Simulation summary

## PrBiTe2Cl2 (P4mm), +1% uniaxial deformation along [110]
r²SCAN results
net magnetic moment μ: 0.33 Bohr magnetons per atom

## NaFeMnO4 (Imma), +0.75% uniaxial strain along [001]
PBE results
net magnetic moment μ: 0.26 Bohr magnetons per atom

## TiZrBi2Br2, 2D sheet
vdW-DF-cx results
net magnetic moment μ: 0.07 Bohr magnetons per atom

## Rb3V2F9 (P6_3/mmc)
PBE+U results
net magnetic moment μ: 0.29 Bohr magnetons per atom

## Mo3Co (P4/mmm)
LDA (VWN) results
net magnetic moment μ: 0.40 Bohr magnetons per atom

## LaMn4Al8 (I4/mmm), -2.25% biaxial strain in the (001) plane
PBEsol results
net magnetic moment μ: 0.62 Bohr magnetons per atom

## CoNi3 (I4/mmm), +3% uniaxial deformation along [001]
WC results
net magnetic moment μ: 0.90 Bohr magnetons per atom
experiment: unstrained CoNi3 (Fm-3m): saturation moment per atom = 0.9 μB (extrapolated to 0 K and infinite field, magnetic induction)

## Ba2FeNbO6 (P4/mmm), (110) biaxial strain, ε = +0.8%
PBEsol results
net magnetic moment μ: 0.40 Bohr magnetons per atom

## CuZnO2 (R-3m), at 12 GPa
r²SCAN results
net magnetic moment μ: 0.25 Bohr magnetons per atom

## SrCaVO4 (I4mm)
HSE06 results
net magnetic moment μ: 0.14 Bohr magnetons per atom

## Fe2GaP (P2_1)
PBEsol results
net magnetic moment μ: 0.51 Bohr magnetons per atom

## CoCu (P3m1), (0001) in-plane biaxial strain of +1%, no out-of-plane cell relaxation
AM05 results
net magnetic moment μ: 0.81 Bohr magnetons per atom

## Pb4MnS2Te3 (C2/m), (001) biaxial strain, ε = +2%
PBEsol results
net magnetic moment μ: 0.50 Bohr magnetons per atom

## L12 Ni3Pt (Pm-3m)
LDA results
net magnetic moment μ: 0.50 Bohr magnetons per atom
experiment: saturation moment per atom = 0.415 μB (Cu3Au type, 0 K, ordered state)

## Co3Sn2S2 (R-3m), -1% biaxial strain in the (0001) plane
PBE+rVV10L+U results
net magnetic moment μ: 0.43 Bohr magnetons per atom
experiment: unstrained Co3Sn2S2 (R-3m): saturation moment per atom = 0.1243 μB (powder, magnetisation)

## Mn3TeO6 (R-3), (0001) biaxial strain, ε = +2%
PBE0 results
remark: not the ground state
net magnetic moment μ: 1.50 Bohr magnetons per atom